First-principles data

r2SCAN gives Mg3Be8Al6GeSiN16 (space group P3m1, no. 156) a mass density of 3.32 g/cc, an energy above the convex hull of competing phases of 89 meV atom⁻¹ and an energy of cohesion of 5.30 eV/atom. r2SCAN gives LiAlSn2(BO3)4 (space group R-3) a net spin moment of 0.00 μB per atom. r2SCANh gives KMgAlH6 (space group P-31c, no. 163) a net spin moment of 0.00 μB per atom. HISS predicts that Sr23HgSi8O40 (space group Pmm2, no. 25) has a band gap calculated with HISS of 4.91 eV. r2SCAN gives Ag4HgGe2S7 (space group Cc) a bulk modulus of 51 GPa. r2SCAN+rVV10 gives KGaO2 (space group I-42d, no. 122) a net spin moment of 0.00 μB per atom. r2SCAN predicts that PdCrO4 (space group Cmmm, no. 65) has a formation energy per atom of -1.29 eV/atom. r2SCAN predicts that LuCo4B4 (space group P4_2/n, no. 86) has a bulk modulus of 231 GPa. r2SCAN predicts that Y3Ni8Ge8 (space group I4/mmm) has a formation energy per atom of -0.57 eV/atom. r2SCAN gives Ba2BiO2(AsO4) (space group Cmc2_1, no. 36) a formation energy per atom of -2.24 eV/atom. r2SCAN gives Tb2MgNi9Zn3B3 (space group R-3m, no. 166) a formation energy per atom of -0.48 eV/atom. r2SCAN gives the (112) facet of MgGeV2O8 (space group C2/m, no. 12) a VBM depth below vacuum of 8.12 eV. r2SCAN predicts that Ni2ZnGe3 (space group R-3m, no. 166) has a bulk modulus of 123 GPa. r2SCAN predicts that Ni5InS2 (space group I4/mmm, no. 139) has a formation energy per atom of -0.29 eV/atom. r2SCAN gives UAl26B54 (space group P6/mmm, no. 191) (remark: the magnetic order is undecided) a maximum local moment m_max of 1.35 μ_B, a Js of 0.03 T and an absolute value of the spin polarization at EF of 21 %. HSE06 predicts that MgZnZrSiN4 (space group Pc, no. 7) has a calculated energy band gap of 4.11 eV. r2SCAN predicts that RbW30Mo12Bi4 (space group Fmmm) has a mass density of 14.88 g/cc, an energy above the convex hull of competing phases of 96 meV atom⁻¹, an energy of cohesion of 6.66 eV/atom and a total DOS at the Fermi energy of 0.44 per eV per atom. r2SCAN gives Ca2LaZn2Si2O8(AsO4) (space group I41/acd) a bulk modulus of 140 GPa. r2SCAN predicts that CaSn2Te3 (space group P-3m1, no. 164) has a formation energy per atom of -0.78 eV/atom. HSE06 gives scheelite-type BaWO4 (space group I4_1/a, no. 88) a calculated minimum direct band gap of 6.39 eV. r2SCAN predicts that MgCd2O3 (space group C2/m) has a mass density of 6.95 g/cc, an energy above the convex hull of competing phases of 57 meV atom⁻¹ and an energy of cohesion of 3.83 eV/atom. r2SCAN gives CoPt (space group C2/m, no. 12) a formation energy per atom of -0.08 eV/atom. In the lab, CoPt (P4/mmm) shows a formation enthalpy of -25 kJ/mol (thermochemical compilation). r2SCAN+rVV10 predicts that CuReCl4 (space group P6_3mc, no. 186) has a formation energy per atom of -0.78 eV/atom. r2SCAN gives KCu5S3 (space group Cmcm, no. 63) a mass density of 4.65 g/cc, an energy above the convex hull of competing phases of 38 meV atom⁻¹ and an energy of cohesion of 3.67 eV/atom. r2SCAN-L gives MgPt (space group P4/mmm, no. 123) an atomic volume of 15.7 Å³/atom. r2SCAN gives Sc8B8N3Cl (space group P-3m1, no. 164) a calculated energy band gap of 0.00 eV. RPBE gives the (001) facet of ThB2C2 (space group P4/mbm, no. 127) an Ead of C using RPBE of 1.28 eV. r2SCAN gives the (10-12) facet of Ti2P3 (space group P6_3/mmc, no. 194) a surface energy of 1.09 J m⁻². r2SCAN+rVV10 predicts that MgZnAs2 (space group Pca2_1, no. 29) has an atomic volume of 20.4 Å³/atom. r2SCAN predicts that K3Pd8Hg (space group P6_3/mmc, no. 194) has a net spin moment of 0.00 μB per atom. r2SCAN predicts that Ba6V12O35(O2) (space group P1, no. 1) has a bulk modulus of 55 GPa. r2SCAN gives CoGe2 (space group Cmce, no. 64) a Wulff shape elongation of 1.01, an equilibrium morphology flatness of 1.01, a percentage area of the main crystallographic form in the equilibrium habit of 37 %, a Wulff-shape surface energy Σγ_hkl A_hkl/ΣA_hkl of 1.22 J m⁻², a formation energy of a 5-nanometer particle of 0.126 eV/atom and an equilibrium morphology sphericity of 0.95.